Computed values

HSE06 hybrid DFT run on O10SrV4 in P-1 (remark: the magnetic order is undecided) finished: net magnetic moment μ = 0.13 μB/atom
r2SCAN meta-GGA run on GdLa3O in P4/mmm finished: net magnetic moment μ = 0.00 μB/atom
r2SCAN meta-GGA run on Ir2Zr in Fd-3m finished: net magnetic moment μ = 0.00 μB/atom
r2SCAN+rVV10 run on BiInTe in P3m1 finished: net magnetic moment μ = 0.00 μB/atom
r2SCAN meta-GGA run on Co2ZrAl in Fm-3m finished: net magnetic moment μ = 0.00 μB/atom; vs measured: saturation moment per atom 0.152 μB (L2_1)
r2SCAN meta-GGA run on tetragonal Mn2RhSn in I-4m2 finished: net magnetic moment μ = 0.00 μB/atom; vs measured: saturation moment per atom 0.4925 μB (inverse tetragonal Heusler, 1.8 K, SQUID magnetometry)
r2SCAN meta-GGA run on AgAuCdLa2 in Cmmm finished: net magnetic moment μ = 0.00 μB/atom
r2SCAN meta-GGA run on Sc3CO2 in Immm finished: net magnetic moment μ = 0.00 μB/atom